We ran DFT (r2SCAN) on B2 PdCu (remark: doubtful) and found that its electronic DOS in a window of about ±0.2 eV centered on the Fermi energy is 0.528 states/eV per atom. When PdAuSnSb (P3m1) is calculated with DFT (PBEsol), the electronic DOS in a window of about ±0.2 eV centered on the Fermi energy is 0.398 states/eV per atom, the average v$_{F}$ is 8.654 10⁵ m/s, the Hill-averaged shear modulus G$_{H}$ is 30.09 GPa, the aggregate Young's modulus Y (VRH) is 82.46 GPa, the single-crystal elastic constant C11 is 136.9 GPa and the single-crystal elastic constant C12 is 96.36 GPa. When RuRhAgAl (F-43m) is calculated with DFT (PBEsol), the electronic DOS in a window of about ±0.2 eV centered on the Fermi energy is 1.165 states/eV per atom, the average v$_{F}$ is 2.900 10⁵ m/s, the Hill-averaged shear modulus G$_{H}$ is 67.39 GPa, the aggregate Young's modulus Y (VRH) is 182.2 GPa, the single-crystal elastic constant C11 is 244.0 GPa and the single-crystal elastic constant C12 is 185.3 GPa. When ScCuSn (F$\bar{4}$3m) is calculated with DFT (LDA), the electronic DOS in a window of about ±0.2 eV centered on the Fermi energy is 0.180 states/eV per atom and the average v$_{F}$ is 4.008 10⁵ m/s. We ran DFT (PBE) on Ir$_{3}$Sn$_{2}$S$_{2}$ (R$\bar{3}$m) and found that its electronic DOS in a window of about ±0.2 eV centered on the Fermi energy is 0.383 states/eV per atom. We ran AM05 on Sc$_{2}$C (discandium carbide) (P$\bar{3}$m1) and found that its electronic DOS in a window of about ±0.2 eV centered on the Fermi energy is 0.889 states/eV per atom and its average v$_{F}$ is 2.160 10⁵ m/s. When Al2PAs (R-3m) is calculated with r2SCAN+D4, the electronic DOS in a window of about ±0.2 eV centered on the Fermi energy is 0.281 states/eV per atom and the average v$_{F}$ is 6.957 10⁵ m/s. We ran rev-vdW-DF2 on VB$_{2}$ (vanadium diboride) (R$\bar{3}$m) and found that its electronic DOS in a window of about ±0.2 eV centered on the Fermi energy is 0.202 states/eV per atom. We ran DFT (LDA) on Ti$_{2}$Ga (P6$_{3}$/mmc) (-3% biaxial strain in the (0001) plane) and found that its electronic DOS in a window of about ±0.2 eV centered on the Fermi energy is 0.969 states/eV per atom, its strain energy E$_{s}$ is 29.27 meV per atom and its direction-averaged in-plane stress σ$_{ip}$ (positive for tension) is -11.12 GPa. When TiTaC2 (R-3m) is calculated with WC+SOC, the electronic DOS in a window of about ±0.2 eV centered on the Fermi energy is 0.295 states/eV per atom and the average v$_{F}$ is 6.704 10⁵ m/s. When BiIn2 (Fm-3m) (on the lattice of AuIn2) is calculated with DFT (LDA) (remark: doubtful), the electronic DOS in a window of about ±0.2 eV centered on the Fermi energy is 0.540 states/eV per atom. When hcp Hf (P63/mmc) is calculated with DFT (PBE), the electronic DOS in a window of about ±0.2 eV centered on the Fermi energy is 0.794 states/eV per atom and the average v$_{F}$ is 3.989 10⁵ m/s. We ran DFT (LDA) on ScNi2Al (Fm-3m) and found that its electronic DOS in a window of about ±0.2 eV centered on the Fermi energy is 0.555 states/eV per atom and its average v$_{F}$ is 5.052 10⁵ m/s. We ran DFT (r2SCAN) on ScSe (scandium monoselenide) (Fm$\bar{3}$m) (on the lattice of LaSe) and found that its electronic DOS in a window of about ±0.2 eV centered on the Fermi energy is 1.094 states/eV per atom, its average v$_{F}$ is 4.037 10⁵ m/s, its direction-averaged ω$_{p}$ is 4.244 eV and its direction-averaged ρλ is 11.92 10⁻¹⁶ Ω m². When VGeSi (P4/nmm) is calculated with DFT (PBE), the electronic DOS in a window of about ±0.2 eV centered on the Fermi energy is 0.415 states/eV per atom. When rutile osmium dioxide is calculated with DFT (PBEsol) (remark: doubtful), the electronic DOS in a window of about ±0.2 eV centered on the Fermi energy is 0.474 states/eV per atom. We ran DFT (r2SCAN) on hexagonal molybdenum phosphide and found that its electronic DOS in a window of about ±0.2 eV centered on the Fermi energy is 0.372 states/eV per atom, its average v$_{F}$ is 6.410 10⁵ m/s, its direction-averaged ω$_{p}$ is 5.503 eV, its unscreened plasma energy in the basal plane is 5.190 eV, its Drude ħω_p (c-axis component) is 6.082 eV and its direction-averaged ρλ is 11.39 10⁻¹⁶ Ω m². When ZrV2C3 (I4/mmm) (on the lattice of ZrTa2C3) is calculated with DFT (r2SCAN), the electronic DOS in a window of about ±0.2 eV centered on the Fermi energy is 0.674 states/eV per atom, the direction-averaged ω$_{p}$ is 4.074 eV, the unscreened plasma energy in the basal plane is 4.199 eV, the Drude ħω_p (c-axis component) is 3.813 eV, the direction-averaged ρλ is 10.11 10⁻¹⁶ Ω m² and the basal-plane ρλ is 9.595 10⁻¹⁶ Ω m². We ran revPBE on W2CoNi (Pmmm) and found that its electronic DOS in a window of about ±0.2 eV centered on the Fermi energy is 0.668 states/eV per atom and its average v$_{F}$ is 3.935 10⁵ m/s. We ran DFT (r2SCAN) on B2 TiRu (Pm-3m) and found that its electronic DOS in a window of about ±0.2 eV centered on the Fermi energy is 0.240 states/eV per atom. When Rb (Im-3m) is calculated with PBE+SOC, the electronic DOS in a window of about ±0.2 eV centered on the Fermi energy is 0.761 states/eV per atom, the average v$_{F}$ is 8.090 10⁵ m/s, the direction-averaged ω$_{p}$ is 4.339 eV and the direction-averaged ρλ is 22.21 10⁻¹⁶ Ω m². In experiments on it, the plasma energy is 3.65 eV (from optical plasma edge, core polarisation neglected). When CaZn$_{2}$Sb$_{2}$ (P$\bar{3}$m1) (-1% biaxial strain in the (0001) plane) is calculated with DFT (LDA), the electronic DOS in a window of about ±0.2 eV centered on the Fermi energy is 0.024 states/eV per atom, the strain energy E$_{s}$ is 1.579 meV per atom and the direction-averaged in-plane stress σ$_{ip}$ (positive for tension) is -1.122 GPa. We ran DFT (PBEsol) on NbTaC2 (P4/nmm) and found that its electronic DOS in a window of about ±0.2 eV centered on the Fermi energy is 0.342 states/eV per atom, its Hill-averaged shear modulus G$_{H}$ is 218.0 GPa, its aggregate Young's modulus Y (VRH) is 536.9 GPa, its single-crystal elastic constant C11 is 610.9 GPa, its single-crystal elastic constant C12 is 268.9 GPa and its single-crystal elastic constant C13 is 123.5 GPa. We ran DFT (r2SCAN) on β-molybdenum diboride and found that its electronic DOS in a window of about ±0.2 eV centered on the Fermi energy is 0.299 states/eV per atom, its direction-averaged ω$_{p}$ is 6.296 eV, its unscreened plasma energy in the basal plane is 5.565 eV, its Drude ħω_p (c-axis component) is 7.550 eV, its direction-averaged ρλ is 8.812 10⁻¹⁶ Ω m² and its basal-plane ρλ is 10.45 10⁻¹⁶ Ω m². When In (I4/mmm) is calculated with DFT (r2SCAN), the electronic DOS in a window of about ±0.2 eV centered on the Fermi energy is 0.430 states/eV per atom, the average v$_{F}$ is 15.73 10⁵ m/s, the direction-averaged ω$_{p}$ is 10.92 eV, the unscreened plasma energy in the basal plane is 11.14 eV, the Drude ħω_p (c-axis component) is 10.45 eV and the direction-averaged ρλ is 6.941 10⁻¹⁶ Ω m². Measurements on it find a plasma energy of 10.9 eV (unrestricted Drude plus two-Lorentz fit). When InPd (P$\bar{6}$m2) is calculated with DFT (r2SCAN), the electronic DOS in a window of about ±0.2 eV centered on the Fermi energy is 0.426 states/eV per atom, the average v$_{F}$ is 8.134 10⁵ m/s, the direction-averaged ω$_{p}$ is 7.161 eV, the unscreened plasma energy in the basal plane is 6.527 eV, the Drude ħω_p (c-axis component) is 8.286 eV and the direction-averaged ρλ is 9.483 10⁻¹⁶ Ω m². When α-titanium (P6$_{3}$/mmc) (+3% biaxial strain in the (0001) plane, other dimensions held) is calculated with PW91, the electronic DOS in a window of about ±0.2 eV centered on the Fermi energy is 1.167 states/eV per atom, the average v$_{F}$ is 2.577 10⁵ m/s, the direction-averaged ω$_{p}$ is 3.756 eV, the unscreened plasma energy in the basal plane is 3.813 eV, the Drude ħω_p (c-axis component) is 3.639 eV and the direction-averaged ρλ is 11.84 10⁻¹⁶ Ω m². Experimentally, unstrained Ti (P63/mmc) has a plasma energy of 2.52 eV (Drude fit by eye to infrared optical constants). When W$_{3}$Re$_{2}$ (R$\bar{3}$m) is calculated with optB88-vdW, the electronic DOS in a window of about ±0.2 eV centered on the Fermi energy is 0.720 states/eV per atom. When HfC$_{2}$ (P6/mmm) is calculated with DFT (r2SCAN), the electronic DOS in a window of about ±0.2 eV centered on the Fermi energy is 0.257 states/eV per atom and the average v$_{F}$ is 9.383 10⁵ m/s. When β′-AuZn (+0.8% biaxial strain in the (001) plane) is calculated with DFT (PBEsol), the electronic DOS in a window of about ±0.2 eV centered on the Fermi energy is 0.231 states/eV per atom, the average v$_{F}$ is 14.81 10⁵ m/s, the direction-averaged ω$_{p}$ is 9.493 eV, the unscreened plasma energy in the basal plane is 9.505 eV, the Drude ħω_p (c-axis component) is 9.469 eV and the direction-averaged ρλ is 8.149 10⁻¹⁶ Ω m². When A15 Nb$_{3}$Si (Pm$\bar{3}$n) is calculated with DFT (LDA), the electronic DOS in a window of about ±0.2 eV centered on the Fermi energy is 1.256 states/eV per atom. We ran DFT (PBEsol) on L12 Ni$_{3}$Ge (Pm$\bar{3}$m) (+2.4% uniaxial strain along [111], other dimensions held) (remark: doubtful) and found that its electronic DOS in a window of about ±0.2 eV centered on the Fermi energy is 0.491 states/eV per atom.